Calculated properties

H<sub>4</sub>CoO<sub>2</sub>Cl<sub>2</sub> in C2/m, no. 12 was studied in DFT (PBEsol), where its mean distance from the Co site to its 2 nearest neighbours equals 1.968 Å.
Within r2SCAN+rVV10, Ge2SeTe in P21/m (+3.6% shear strain between [010] and [100]) is found to have a mean distance to the nearest neighbour of 2.623 Å, a shortest distance from Te to its first shell of neighbours of 2.781 Å and a longest distance from Te to its first shell of neighbours of 3.401 Å.
ZrSn4S10 in P-3m1 (+1.6% biaxial strain in the (0001) plane) was studied in PBE+D3(BJ), where its volume equals 22.8 Å³/atom.
R8 Si (-1% equibiaxial strain in (0001)) was studied in DFT (PBE), where its strain normal to the (0001) plane equals 0.590 %.
A 2D slab of ordered W<sub>0.5</sub>Mo<sub>0.5</sub>S<sub>2</sub> was studied in DFT (PBE), where its mean distance to the nearest neighbour equals 2.414 Å, its height between the outermost atoms equals 3.133 Å, its lattice constant a equals 3.186 Å, its lattice constant b equals 5.519 Å and its mean distance from the W site to its 6 nearest neighbours equals 2.415 Å.
In the lab, unstrained NaHF2 (R-3m) shows a volume of 11.98 Å³/atom (diffraction). NaHF<sub>2</sub> in R-3m, no. 166 (uniaxial [0001] strain of -3.6%) was studied in r2SCAN meta-GGA, where its volume equals 11.4 Å³/atom.
Pt<sub>6</sub>FeMn in P4/mmm, no. 123 (+1.6% biaxial (100) strain at constant perpendicular cell length) was studied in DFT (PBEsol), where its mean distance to the nearest neighbour equals 2.742 Å, its shortest distance from Pt to its first shell of neighbours equals 2.737 Å and its longest distance from Pt to its first shell of neighbours equals 2.797 Å.
Within HSEsol, Sn<sub>7</sub>Si<sub>5</sub> in C2, no. 5 is found to have a theoretical band gap of 0.66 eV.
ordered Si<sub>0.5</sub>Ge<sub>0.5</sub> in R3m, no. 160 (+0.8% equibiaxial strain in (0001)) was studied in DFT (PBE), where its energy relative to the unstrained cell equals 1.565 meV/atom and its mean in-plane stress, positive in tension equals 1.401 GPa.
TaAlBa<sub>2</sub>O<sub>6</sub> in P4/mmm, no. 123 (+2% equibiaxial strain in (001)) was studied in GW (G0W0 from PBE), where its theoretical band gap equals 2.33 eV.
Sn<sub>2</sub>MoS<sub>6</sub> in R-3, no. 148 (uniaxial [0001] strain of -1.5%) was studied in rev-vdW-DF2, where its mean transverse strain equals 0.207 %.
Within r2SCAN meta-GGA, Hf3Nb3Al2C4 in P3m1 is found to have a density of 8.884 g/cm³, a mean distance to the nearest neighbour of 2.332 Å, a lattice constant a of 3.214 Å, a lattice constant c of 19.14 Å and a mean distance from the Hf site to its first shell of neighbours of 2.263 Å.
Within DFT (PBE), Ti<sub>4</sub>WC<sub>5</sub> in R-3m, no. 166 ([0001] axis strained by +3.6%, remaining dimensions unchanged) is found to have a density of states within about 0.2 eV of the Fermi level of 0.224 states/eV per atom, an energy relative to the unstrained cell of 20.08 meV/atom and a uniaxial stress, positive in tension of 17.27 GPa.
Experimentally, Ge (Fd-3m) has a Poisson's ratio of 0.207 (isotropic average of measured elastic constants), a longitudinal speed of sound of 5400 m/s (low frequency) and a transverse speed of sound of 3.1 km/s (293 K). Experimentally, Ge (diamond, Fd-3m) has a Vickers hardness of 780 kgf/mm² and a Debye temperature of 378 K (0 K). Within GFN1-xTB (tight binding), lonsdaleite Ge is found to have an elastic constant C44 of 27.45 GPa, a Poisson's ratio (Hill average) of 0.300, a Vickers hardness (empirical estimate) of 4.884 GPa, a longitudinal speed of sound in a polycrystal of 4.778 km/s, a transverse speed of sound in a polycrystal of 2.555 km/s and an elastic Debye temperature of 293.2 K.
Within r2SCAN meta-GGA, cristobalite-type BPO<sub>4</sub> is found to have a theoretical band gap of 8.28 eV.
Within r2SCAN+D3(BJ), Mo<sub>4</sub>S<sub>4</sub>SeTe<sub>3</sub> in Pm, no. 6 is found to have a lattice constant a of 5.694 Å, a lattice constant b of 3.314 Å, a lattice constant c of 13.64 Å, a density of 6.283 g/cm³, a mean distance to the nearest neighbour of 2.484 Å and a β of the conventional cell of 91.32 °.